Formula; Symmetry; Case; Functional; Calculated widest gap near the Fermi level [eV]; Calculated gap between filled and empty levels [eV]; measured
Ba2LaNbO6; C2/m; substitutional hydrogen on the oxygen site (5-fold site), 1 in 24; r²SCAN+rVV10; 3.730; 0.000; -
CsKNa2Te2; P4mm; -; DFT (r2SCAN); 2.462; 2.462; -
Ba2In2O5; Pmm2; neutral oxygen-site vacancy (site 2 of 4), 36-atom cell; r²SCAN+rVV10; 0.742; 0.466; Ba2In2O5 (Ima2): optical gap = 2.94 eV (at an unstated temperature, by diffuse reflectance spectroscopy, on a polycrystal)
MgPb3S4; R-3m; neutral magnesium antisite on the sulfur site (next to 3 Mg and 3 Pb), 32-atom cell; hybrid DFT (HSE06); 0.462; 0.000; -